[PW91] H2MnO2, sheet, -1% biaxial strain in its plane: magnetization M = 1.00 Bohr magnetons per atom
[PET-OMat-S (machine-learned potential)] Al6P5As in Pmm2: formation energy per atom = -0.60 eV/atom
[DFT (PBEsol)] MgAgN in Pnma, +0.8% uniaxial strain along [100]: D(E) averaged from about 0.4 eV below to about 0.4 eV above EF = 0.169 states/eV per atom, total energy per atom referenced to zero strain = 0.187 meV/atom, uniaxial stress (+ tensile, − compressive) = 0.536 GPa
[DFT (PBEsol)] ordered Sn0.5Ge0.5Se in R-3m: formation energy per atom = -0.33 eV/atom
[PBE0@PBE] SnO2 (tin dioxide) in P42/nmc: calculated VBM–CBM gap = 3.08 eV; vs experiment: SnO2 (P42/mnm): band gap = 3.6 eV (0 K)
[DFT (PBEsol)] ZrSe3, sheet, +1.6% biaxial strain in its plane: valence band maximum below the vacuum level = 5.37 eV
[DFT (LDA)] V2N (divanadium nitride) in P-3m1: calculated VBM–CBM gap = 0.00 eV
[LAK] Be3SbBi in Pmm2 (remark: doubtful: it includes the strain energy of another functional's geometry): formation energy per atom = 0.53 eV/atom
[DFT (PBE)] HfZr2GeO8 in P2/m: mean distance d_avg of the 6 nearest atoms from the Zr site = 2.105 Å
[rev-vdW-DF2] PbSnPF in Amm2: formation energy per atom = -0.67 eV/atom
[DFT (PBEsol)] tetragonal Ba122 in I4/mmm: lattice parameter a = 3.909 Å, cell parameter along the c axis = 12.34 Å, mass density = 7.028 g/cm^3, mean nearest-neighbour distance = 2.502 Å, minimum first-shell distance around As = 2.291 Å, maximum first-shell bond length around arsenic = 2.291 Å; vs experiment: a = 3.96, c = 12.99 Å (tetragonal, 298 K)
[DFT (LDA)] Li2SrGeS4 in I-42m, +0.8% biaxial strain in the (001) plane: volume per atom = 19.9 Å³ per atom; vs experiment: unstrained Li2SrGeS4 (I-42m): volume = 20.73 Å³/atom (293 K, diffraction)
[PET-OMat-S (machine-learned potential)] NaBiSe2 in Imma: modulus of rigidity (Hill average) = 21.49 GPa, aggregate Young's modulus Y (VRH) = 53.50 GPa, maximum zone-centre phonon frequency ω_max of the modelled cell = 171.2 cm⁻¹, energy relative to the R-3m ordering = 61.65 meV/atom, polycrystalline Poisson's ratio ν (Hill average) = 0.245, polycrystalline longitudinal sound velocity = 3.255 km s⁻¹
[CHGNet 0.3.0 (machine-learned potential)] TaBi2VO10 in Amm2: lowest Γ-point phonon frequency excluding acoustic modes (imaginary reported as negative) = -244.8 cm⁻¹
[DFT (PBEsol)] Pd3Pt3GeSi2 in P-6: D(E) averaged from about 0.2 eV below to about 0.2 eV above EF = 0.185 states/eV per atom
[PBE+D3] ordered InP0.75As0.25 in Amm2 (remark: doubtful: the gap is so narrow that the bands may be crossed or inverted): calculated minimum direct energy gap = 0.132 eV
[DFT (PBEsol)] NbMoS3Se, nanosheet, +0.5% biaxial strain in its plane: D(E) averaged from about 0.2 eV below to about 0.2 eV above EF = 0.557 states/eV per atom, total energy per atom referenced to zero strain = 0.552 meV/atom, average in-plane stress (tensile positive) = 0.715 N/m
[DFT (r2SCAN)] Hf5ZrN6 in P2/m, +0.5% uniaxial strain along [010]: maximum first-shell bond length around nitrogen = 2.313 Å, average lateral strain = -0.142 %
[PET-OMat-S (machine-learned potential)] α-Ti in P63/mmc: volume per atom = 17.3 Å³ per atom; vs experiment: volume = 17.64 Å³/atom (diffraction)
[DFT (PBEsol)] ordered Li2Si0.5Ge0.5O3 in Cm, -1.2% uniaxial strain along [001]: lattice parameter a = 5.444 Å, b-axis lattice constant = 9.535 Å, cell parameter along the c axis = 4.702 Å, mass density = 3.055 g/cm^3, mean nearest-neighbour distance = 1.757 Å, minimum first-shell distance around Si = 1.608 Å
[PET-OMat-S+D3(BJ) (machine-learned potential)] Sc4InN5 in I4/mmm: bulk modulus B = 196 GPa
[DFT (PBEsol)] body-centered cubic tungsten, -2% biaxial strain in the (001) plane: D(E) averaged from about 0.2 eV below to about 0.2 eV above EF = 0.463 states/eV per atom, Fermi-surface average of vF = 8.313 10⁵ m/s, mean in-plane stress (negative in compression) = -12.02 GPa
[GFN1-xTB (tight binding)] Ti5SnC6 in C2/m: bulk modulus B = 276 GPa
[rSCAN] RbKSe3 in Cmc21: calculated minimum direct energy gap = 1.107 eV
[optB88-vdW] Mn2RuCoGe2 in P-6m2 (remark: doubtful: it includes the strain energy of another functional's geometry): formation energy per atom = -0.02 eV/atom
[DFT (PBE)] CoCu2Al in R-3m: magnetization M = 0.41 Bohr magnetons per atom
[DFT (PBE)] MoSeTe, sheet, -1.2% uniaxial strain in its plane, at right angles to a shortest lattice vector: in-plane lateral strain = 0.277 %
[DFT (PBE)] ordered Mg0.5Zn0.5Se in P3m1, +1.5% uniaxial strain along [11-20]: total (electronic + ionic) dielectric constant = 9.2
[GFN1-xTB (tight binding)] AlB3P4 in P-43m: volume per atom = 14.3 Å³ per atom
[DFT (PBEsol)] W2MoSi6 in C222, +0.5% biaxial strain in the (001) plane: lowest Γ-point phonon frequency excluding acoustic modes (imaginary reported as negative) = 155.7 cm⁻¹
[DFT (PBEsol)] half-Heusler ErNiSb in F-43m, -2.25% biaxial strain in the (001) plane: magnetization M = 0.95 Bohr magnetons per atom
[MACE-MPA-0 (machine-learned potential)] ZnCuMn4O8 in F-43m (remark: without LO-TO splitting): top zone-centre optical mode = 551 cm⁻¹